At the PBE0@PBE level, cubic Tl2InBiF6 in Fm-3m shows a calculated bandgap energy of 1.41 eV.

As measured, unstrained CdCO3 (R-3c) has a volume of 11.39 Å³/atom (diffraction). According to PBE, otavite (CdCO3) in R-3c (ε_biax = -1.2% in the (10-10) plane) has an average volume per atom of 11.9 Å3/atom.